Benchmark for NaAuBr4·2H2O (Pnma)

### Volume
| source | value | notes |
|---|---|---|
| r²SCAN+rVV10 | 18 Å³/atom | calculated |
| measured | 18.96 Å³/atom | 293 K, diffraction |